cubic cesium antimonide [Fm-3m], under uniaxial strain of +1.2% in the [110] direction
functional: HSE06@PBE
computed Eg: 1.49 eV
experiment: unstrained Cs3Sb (DO3, Fm-3m): band gap = 1.6 eV

trigonal AlSbO₄ (aluminum antimonate) [P3₁21]
functional: GGA-PBEsol
computed Eg: 2.64 eV

Ru4Pb3Si [R3]
functional: GGA-PBEsol
computed Eg: 0.00 eV

Ba2ZrTiO6 [Fm-3m], at 2.5 GPa
functional: HSE06 hybrid DFT
computed Eg: 3.85 eV
experiment: Ba2ZrTiO6 (alloy, Pm-3m) at ambient pressure: band gap = 3.3 eV (diffuse reflectance)

rhombohedral Li₂ZrWO₆ [R3]
functional: GGA-PBE
computed Eg: 3.24 eV

15R-silicon carbide, under uniaxial strain of +1% in the [0001] direction
functional: WC
computed Eg: 1.82 eV
experiment: unstrained SiC (15R, R3m): band gap = 3.0 eV (indirect)

orthorhombic Ti₈CN₃ [C222], under biaxial strain of +3.6% in the (001) plane, other dimensions fixed
functional: GGA-PBEsol
computed Eg: 0.00 eV

tetragonal SiSe₂ (silicon diselenide) [I-42d]
functional: HSE06@PBE
computed Eg: 3.37 eV
experiment: SiSe2 (phase not stated): band gap = 2.4 eV

BiSbTe3 [R3m]
functional: HSE06 hybrid DFT
computed Eg: 0.57 eV

trigonal InAl₂Sb₃ [P3m1], under uniaxial strain of +1% in the [0001] direction, other dimensions fixed
functional: WC
computed Eg: 0.52 eV

WSSe [P-3m1]
functional: DFT-LDA
computed Eg: 0.60 eV
experiment: WSSe (P3m1): optical gap = 1.84 eV (film, 1 layer, photoluminescence band centre)

tetragonal ordered Rb₀.₅K₀.₅NbO₃ [P4/mmm], under uniaxial strain of +1.6% in the [001] direction
functional: r2SCAN meta-GGA
computed Eg: 1.86 eV

trigonal LaBiLu₂O₆ [P3m1], at a pressure of 2.5 GPa
functional: LAK
computed Eg: 2.81 eV

cubic perovskite rubidium zinc fluoride [Pm-3m], strained +2.25% in shear between [110] and [001]
functional: GW (G0W0 from PBE)
computed Eg: 7.06 eV

rhombohedral HgAgBr₂ [R3m]
functional: GGA-PBEsol
computed Eg: 0.00 eV

trigonal La₃Ti₂AlO₉ [P-3m1]
functional: GGA-PBEsol
computed Eg: 0.00 eV

tetragonal LuTaO₄ (lutetium tantalate) [P-4m2], at a pressure of 6 GPa
functional: GW (G0W0 from PBE)
remark: doubtful: the step to a band edge, which was taken from another method's bands, may not hold here
computed Eg: 2.11 eV

H2TeO3 [P1], at 5 GPa
functional: GGA-PBEsol
remark: doubtful
computed Eg: 3.00 eV

cubic perovskite strontium titanate, +0.8% (001) biaxial strain
functional: GW (G0W0 from PBE)
computed Eg: 3.32 eV
experiment: unstrained SrTiO3 (Pm-3m): band gap = 3.2 eV (bulk)

tetragonal LaCuOSe (lanthanum copper oxyselenide) [P4/nmm]
functional: GW (G0W0 from PBE)
computed Eg: 2.49 eV
experiment: band gap = 2.82 eV (tetragonal, direct)

monoclinic ordered Cd₀.₆Hg₀.₂Mg₀.₁Zn₀.₁Te [Pm], -1% (001) biaxial strain
functional: PBE+D4
computed Eg: 0.25 eV

CdMgTe2 [P3m1], +1.6% biaxial strain in the (0001) plane
functional: GGA-PBEsol
computed Eg: 1.18 eV

rhombohedral Li₂GeMoO₆ [R-3]
functional: HSE06@PBE
computed Eg: 4.02 eV

NaCl-type scandium monosulfide, +1% (001) biaxial strain
functional: GGA-PBEsol
computed Eg: 0.00 eV
experiment: unstrained ScS (Fm-3m): band gap = 0 eV (metallic, no gap)

trigonal ordered W₀.₅Mo₀.₅Se₁.₅Te₀.₅ [P3m1], under uniaxial strain of -2.25% in the [1-100] direction, other dimensions fixed
functional: GW (G0W0 from LDA)
remark: doubtful
computed Eg: 0.39 eV

trigonal ordered Sn₀.₂₅Si₀.₇₅O₂ [P3], constrained to the GeSi₃O₈ lattice
functional: revPBE
computed Eg: 3.66 eV

hexagonal ordered In₀.₅Ga₀.₅S₀.₅Se₀.₅ [P-6m2], -1.5% (0001) biaxial strain
functional: HSE06@PBE
computed Eg: 1.61 eV

orthorhombic Ti₃Co₂Ni₂Si₅ [Pmm2], +2% (001) biaxial strain
functional: r2SCAN meta-GGA
computed Eg: 0.00 eV

monoclinic ordered AlP₀.₂₅As₀.₅Sb₀.₂₅ [Cm], constrained to the Ga₄PAs₂Sb lattice
functional: PBEsol+D3(BJ)+SOC
computed Eg: 0.65 eV

monoclinic GeWS₂Se₂ [Cm]
functional: rVV10
computed Eg: 0.00 eV

monoclinic Ge₂Sb₂Se₂Te₃ [Cm], +1.5% (001) biaxial strain
functional: DFT-LDA
remark: doubtful
computed Eg: 0.00 eV

Ga3AlO6 [Cm], -2.25% biaxial strain in the (010) plane
functional: GGA-PBEsol
computed Eg: 2.95 eV
experiment: Al0.5Ga1.5O3 (alloy, monoclinic beta, C2/m): band gap = 5.15 eV (film, XPS energy loss onset)